When SbTe₃ [No. 160] is calculated with GGA-PBEsol, the density of states within about 0.2 eV of the Fermi level is 0.619 states/eV per atom and the mean Fermi velocity is 7.851 10⁵ m/s.
We ran mBJ on bridgmanite (MgSiO₃) [No. 62] (+0.75% uniaxial strain along [100]) and found that its calculated band gap is 7.2 eV. When unstrained MgSiO3 (enstatite, Pbca) is measured, the band gap is 8.8 eV (300 K, normal-incidence specular reflectance).
We ran SevenNet-l3i5 (machine-learned potential) on Cu₃CSe [No. 47] (+1% uniaxial strain along [100]) and found that its energy relative to the unstrained cell is 0.452 meV/atom and its uniaxial stress, positive in tension is 1.005 GPa.
When Ni₄Co₃Fe₃ [No. 99] (-1% uniaxial strain along [001]) is calculated with MEAM (force field), the energy relative to the unstrained cell is 0.766 meV/atom and the uniaxial stress, positive in tension is -2.153 GPa.
We ran GGA-PBE on CrTiO₃ [No. 155] (+2% biaxial strain in the (0001) plane) and found that its net magnetic moment is 0.4 μB per atom.
When a 2D sheet of InSe (-0.75% biaxial strain in its plane) is calculated with GGA-PBEsol, the hole mass (harmonic mean over directions) is 3.861 m_e, the energy relative to the unstrained cell is 0.786 meV/atom and the mean in-plane stress, positive in tension is -0.548 N/m.
We ran TPSS on cotunnite-type SrH₂ [No. 62] (-3.6% biaxial strain in the (001) plane) and found that its mean electron effective mass is 0.57 electron masses.
We ran GGA-PBEsol on ordered Ga₀.₅Al₀.₅As [No. 26] and found that its volume is 23 Å³ per atom.
When ScNaSe₂O₆ [No. 62] is calculated with r²SCAN (remark: doubtful), the mean electron effective mass is 3.66 electron masses.
When Cu2ZnSnSe4 [I-42m] (-0.8% biaxial strain in the (110) plane) is calculated with GGA-PBEsol, the volume is 23 Å³ per atom. In the lab, unstrained Cu2ZnSnSe4 (I-42m) shows a volume of 22.93 Å³/atom (diffraction).
We ran GGA-PBE on Hf2CN [P-3m1] and found that its lowest optical phonon at the zone centre (negative if imaginary) is 131.4 cm⁻¹.
We ran r²SCAN on a sheet of Sc4Se3Te3 and found that its ionization potential is 5.7 eV.
When a 2D sheet of CrSe₂ is calculated with WC, the net magnetic moment is 0.7 μB per atom.
We ran RPBE on NaNbO3 [R3m] (+2.4% biaxial strain in the (0001) plane) and found that its calculated smallest direct gap is 3.474 eV. When unstrained NaNbO3 (Pbcm) is measured, the smallest direct gap is 4.45 eV (295 K, spectroscopic ellipsometry).
When Sc₂YN₃ [No. 139] is calculated with r²SCAN, the calculated smallest direct gap is 0.686 eV.
When ordered Ba₀.₅Sr₀.₅ZrO₃ [No. 225] is calculated with rSCAN (remark: doubtful: it includes the strain energy of another functional's geometry), the formation energy is -3.6 eV per atom.
We ran LDA on Ga₃Y [No. 221] and found that its volume is 18 Å³ per atom.
When CsCl-type RuV is calculated with PET-OMat-S (machine-learned potential), the formation energy is -0.2 eV per atom.
We ran rigid-ion Morse (force field) on ordered Mg₀.₅Zn₀.₅O [No. 115] (-1.6% biaxial strain in the (110) plane) and found that its energy relative to the unstrained cell is 1.459 meV/atom and its mean in-plane stress, positive in tension is -1.282 GPa.
When ordered Hf₀.₅Zr₀.₅N [No. 187] (+1.6% uniaxial strain along [1-100]) is calculated with GGA-PBEsol (remark: doubtful), the mean Fermi velocity is 4.734 10⁵ m/s.
When CdGeCrO4 [Pnma] is calculated with PBE+U, the formation energy is -1.9 eV per atom.
We ran PBE+rVV10L on SnVS₃Se [No. 156] and found that its density of states within about 0.2 eV of the Fermi level is 0.263 states/eV per atom, its spin polarisation near the Fermi level is 86.96 % and its largest spin moment on one atom is 1.142 μB.
We ran MACE-MPA-0 (machine-learned potential) on ordered Ge₁.₅Si₁.₅N₄ [No. 9] (+0.75% biaxial strain in the (001) plane) and found that its volume is 12 Å³ per atom.
When SnBaS₂ [No. 14] is calculated with GGA-PBEsol (remark: without LO-TO splitting), the highest zone-center phonon frequency is 276 cm⁻¹.
When B1 LiCl is calculated with GGA-PBE, the static dielectric constant is 15. Measurements on LiCl (Fm-3m) find a static permittivity of 11.56 (NaCl structure, 200 K).
When BaSrZrSnO6 [P42/mmc] is calculated with SevenNet-0+D3(BJ) (machine-learned potential), the volume is 14 Å³ per atom.
When In₃B₄N₇ [No. 8] (at 2 GPa) is calculated with rVV10, the volume is 12 Å³ per atom.
We ran r²SCAN on Mo₂Hf₂N₃ [No. 160] and found that its calculated band gap is 0.0 eV.
When a 2D sheet of GeBiSbTe₄ (+3% uniaxial strain along a shortest lattice vector) is calculated with GGA-PBE (remark: doubtful), the electron affinity is 4.4 eV.
We ran GGA-PBEsol on AlTaTiC [No. 164] (+1.5% biaxial strain in the (0001) plane) and found that its calculated band gap is 0.0 eV.
We ran GGA-PBEsol on MgCuZn2O4 [Cm] and found that its formation energy is -1.5 eV per atom.
We ran r²SCAN on calcite-type GaBO₃ (+3% biaxial strain in the (0001) plane) and found that its calculated band gap is 3.8 eV.